optB88-vdW run on orthorhombic TiCo in Pnma (remark: doubtful: it includes the strain energy of another functional's geometry) finished: heat of formation = -0.4 eV per atom [measured: TiCo (Pm-3m): formation enthalpy = -82.6 kJ/mol, or -0.428 eV/atom (298 K, direct synthesis calorimetry)]
SevenNet-0 (machine-learned potential) run on tetragonal LuAsSb in P4/nmm finished: heat of formation = -0.7 eV per atom
HISS run on hexagonal TiCr₂AlC₂ (chromium titanium aluminium carbide) in P6₃/mmc finished: density of states N(E) averaged over approximately EF ± 0.4 eV = 0.183 states/eV per atom, spin polarization near EF = -16.56 %, maximum local spin moment = 2.322 Bohr magnetons
HSE06 run on cubic RhSn₂ in Fm-3m finished: bulk modulus K = 117 GPa
TPSS run on orthorhombic HfTi₂Pt₄Sb₄ in Ama2 (remark: doubtful: it includes the strain energy of another functional's geometry) finished: relative energy vs. I-42m ordering = -2.659 meV/atom
PBEsol run on monoclinic SrPbHgO₂Cl₂ in Cm finished: Debye temperature from elastic wave velocities = 183.4 K, orientationally averaged effective hole mass (harmonic average) = 2.179 m_e
r²SCAN run on rhombohedral barium bismuth oxide finished: cell volume per atom = 17 Å³ per atom [measured: volume = 16.52 Å³/atom (diffraction)]
MN12-SX run on tetragonal Sc₃Pt₂In in P4/mmm finished: density of states N(E) averaged over approximately EF ± 0.2 eV = 0.375 states/eV per atom
HSE06 run on In8As3Sb5 in C222, -2.4% uniaxial strain along [100] finished: density of states N(E) averaged over approximately EF ± 0.4 eV = 0.366 states/eV per atom
LDA run on MnCo in Pm-3m, +3% uniaxial strain along [001] finished: density of states N(E) averaged over approximately EF ± 0.2 eV = 1.063 states/eV per atom, Fermi-surface average of vF = 2.828 10⁵ m/s, spin polarization near EF = 74.03 %, maximum local spin moment = 2.504 Bohr magnetons, magnetocrystalline anisotropy energy (positive for an easy axis) = 0.031 meV/atom, uniaxial magnetocrystalline anisotropy constant Ku (positive for easy axis) = 0.460 MJ/m³
PBEsol run on monoclinic CuAgAsO₃ in Pc finished: mean As-site bond distance (CN = 6) = 2.148 Å
PBEsol run on orthorhombic Ti₂Pd₃NiGe₃ in Amm2, +3% (001) biaxial strain, out-of-plane dimension fixed finished: density of states N(E) averaged over approximately EF ± 0.2 eV = 1.012 states/eV per atom, elastic strain energy = 26.78 meV/atom, average in-plane stress (σxx + σyy)/2 (tensile > 0) = 9.400 GPa
r²SCAN run on In2Ga3P4As in Cm, at 2 GPa finished: me* = 0.10 m_e
TASK run on orthorhombic V₂MoSi in Ama2 finished: 589 nm reflectivity = 59.07 %, index of refraction n for 589 nm light = 4.357, extinction coefficient κ (λ = 589 nm) = 3.726, index of refraction n for 193 nm light = 1.624, extinction coefficient κ (λ = 193 nm) = 2.353
MS1 run on hexagonal MgCeCu₂ in P6₃/mmc (remark: doubtful: it includes the strain energy of another functional's geometry) finished: heat of formation = -0.1 eV per atom
WC run on tetragonal MoCo₄Cu in I422 finished: magnetization M = 0.5 Bohr magnetons per atom